{"compound": "(110)-oriented tetragonal HfTiNbPd surface", "space_group": "No. 99", "system": "11.5 Å slab", "method": "r²SCAN", "surface formation energy [J m-2]": 2.05}
{"compound": "(010)-oriented orthorhombic CoIn2 surface", "space_group": "No. 70", "system": "9.4 Å slab", "method": "HSEsol", "remark": "doubtful", "electron work function [eV]": 3.97}
{"compound": "triclinic Rh2Pd13", "space_group": "No. 2", "method": "SevenNet-l3i5 (machine-learned potential)", "heat of formation [eV/atom]": 0.03}
{"compound": "LiTaNb2O8", "space_group": "P-1", "method": "r²SCAN", "ω_max(Γ) of the simulation cell [cm⁻¹]": 910.5, "mixing energy relative to LiNb3O8 and LiTa3O8 in the P21/c structure [meV per atom]": -0.134}
{"compound": "rhombohedral Ca2HgI4", "space_group": "No. 166", "system": "sheet, number of layers: 2", "method": "SCAN+rVV10", "cleavage energy [J m-2]": 0.14}
{"compound": "(101)-oriented tetragonal La2Ta2O5Se2 surface", "space_group": "No. 139", "system": "8.0 Å slab", "method": "HSE", "remark": "doubtful: it includes the strain energy of another functional's geometry", "surface formation energy [J m-2]": 0.39}
{"compound": "tetragonal Zr2Si", "space_group": "No. 140", "method": "GGA-PBEsol", "DOS near E_F (about ±0.4 eV) [states/eV per atom]": 0.606}
{"compound": "(100)-oriented tetragonal AgCd2GaSe4 surface", "space_group": "No. 121", "system": "15.0 Å slab", "method": "HSE", "average nearest-neighbor distance ⟨d_NN⟩ [angstrom]": 2.483, "film thickness (nucleus to nucleus) [angstrom]": 15.47, "minimum atomic pair distance r_min [angstrom]": 2.346}
{"compound": "rhombohedral KBa2TlI6", "space_group": "No. 146", "system": "neutral I vacancy (site 1 of 2), supercell size: 30 atoms", "method": "r²SCAN", "total magnetization of the cell [Bohr magnetons]": 1, "maximum atom-resolved spin moment [Bohr magnetons]": 0.229}
{"compound": "alpha-MoB2", "space_group": "No. 191", "system": "substitutional Pd impurity at the Mo site, x_Pd = 12.5%", "method": "GGA-PBEsol", "DOS near E_F (about ±0.4 eV) [states/eV per atom]": 0.426}
{"compound": "monoclinic Na2TlFeO4", "space_group": "No. 10", "system": "substitutional Hf impurity at the Tl site, site fraction 1/4", "method": "r²SCAN+rVV10", "remark": "doubtful", "total magnetization of the cell [Bohr magnetons]": 0.000, "maximum atom-resolved spin moment [Bohr magnetons]": 3.955}
{"compound": "triclinic Ba3Ag8Ga3", "space_group": "No. 2", "method": "r²SCAN", "DOS near E_F (about ±0.4 eV) [states/eV per atom]": 0.476}
{"compound": "Ag2TlAlS4", "space_group": "I-4", "system": "Hg substituting for Ag (site 1 of 2), 1 in 8", "method": "HSE", "remark": "doubtful: it includes the strain energy of another functional's geometry", "energy of substitution [eV]": 0.99}
{"compound": "(10-10)-oriented trigonal RbFeMo2O8 surface", "space_group": "No. 147", "system": "4.9 Å slab", "method": "PBEsol+SOC", "remark": "not the ground state", "maximum atom-resolved spin moment [Bohr magnetons]": 2.540, "magnitude of the largest atomic orbital magnetic moment [Bohr magnetons]": 0.017}
{"compound": "tetragonal V2Ni10AsP", "space_group": "No. 139", "method": "MACE-MPA-0 (machine-learned potential)", "transverse wave speed c_T in a polycrystalline solid [km s⁻¹]": 3.106, "θ_D from elastic constants [K]": 453.1}
{"compound": "(11-20)-oriented rhombohedral Pb4SnS4Te surface", "space_group": "No. 160", "system": "4.2 Å slab", "method": "PET-OMAD-S (machine-learned potential)", "surface formation energy [J m-2]": 0.24}
{"compound": "(100)-oriented monoclinic V10Mn surface", "space_group": "No. 12", "system": "13.7 Å slab", "method": "OFR2", "remark": "doubtful: it includes the strain energy of another functional's geometry", "surface formation energy [J m-2]": 2.97}
{"compound": "(001)-oriented monoclinic AuAlS2 surface", "space_group": "No. 15", "system": "14.6 Å slab", "method": "r²SCAN", "surface formation energy [J m-2]": 0.36}
{"compound": "(001)-oriented orthorhombic Pd6Al5 surface", "space_group": "No. 71", "system": "19.3 Å slab", "method": "GGA-PBEsol", "surface formation energy [J m-2]": 1.45}
{"compound": "Pd8Al", "space_group": "I4/mmm", "method": "GGA-PBEsol", "heat of formation [eV/atom]": -0.31}
{"compound": "Cd5S2Se2Te", "space_group": "P1", "system": "neutral Te-on-Se antisite (site 2 of 2), 30-atom cell, from the pure elements", "method": "optB88-vdW", "remark": "doubtful: it includes the strain energy of another functional's geometry", "ΔE_f [eV]": 0.62}
{"compound": "Mo4P3As5", "space_group": "Cm", "system": "neutral O interstitial, 36-atom cell", "method": "r²SCAN", "largest displacement of a host atom [angstrom]": 0.455}
{"compound": "Co4AsSb3", "space_group": "Pmm2", "system": "Sn substituting for As, 1 in 4", "method": "GGA-PBEsol", "DOS near E_F (about ±0.4 eV) [states/eV per atom]": 0.713}
{"compound": "P2WO8", "system": "substitutional Si impurity at the P site in a sheet, site fraction 1/6", "method": "r²SCAN+rVV10", "remark": "doubtful: the cell isn't fully relaxed", "total magnetization of the cell [Bohr magnetons]": 1, "maximum atom-resolved spin moment [Bohr magnetons]": 0.632}
{"compound": "monoclinic Cu3V2O8", "space_group": "No. 14", "system": "substitutional Li impurity at the Cu site (site 2 of 2), site fraction 1/6", "expt.": "undoped Cu3V2O8 (P-1): band gap 2.18 eV (powder, diffuse reflectance)", "method": "HSE", "remark": "not the ground state; doubtful", "calculated largest E_g near the Fermi energy [eV]": 1.342}
{"compound": "orthorhombic TaRuRh2", "space_group": "No. 63", "method": "MACE-MPA-0 (machine-learned potential)", "heat of formation [eV/atom]": -0.45}
{"compound": "ZrCoGe", "space_group": "Pnma", "system": "(001) surface, 10.7 Å film", "method": "r²SCAN", "average nearest-neighbor distance ⟨d_NN⟩ [angstrom]": 2.474, "film thickness (nucleus to nucleus) [angstrom]": 9.422, "minimum atomic pair distance r_min [angstrom]": 2.299}
{"compound": "triclinic NaBH3", "space_group": "No. 2", "method": "HSE", "length of lattice vector a [angstrom]": 4.460, "unit-cell parameter b [angstrom]": 4.826, "c [angstrom]": 5.538}
{"compound": "orthorhombic Ba2CuZn", "space_group": "No. 38", "method": "MACE-MPA-0 (machine-learned potential)", "K_0 [GPa]": 16}
{"compound": "LaRh2Zn5", "space_group": "Immm", "system": "Ga substituting for Zn (9-fold site), 1 in 20", "method": "PET-MAD-S 1.6 (machine-learned potential)", "energy of substitution [eV]": -0.42}
{"compound": "post-perovskite CaIrO3", "method": "mBEEF", "DOS near E_F (about ±0.4 eV) [states/eV per atom]": 0.502}
{"compound": "rhombohedral Ta3CSe3", "space_group": "No. 148", "method": "HSE06+D3(BJ)", "remark": "doubtful: it includes the strain energy of another functional's geometry", "heat of formation [eV/atom]": -0.82}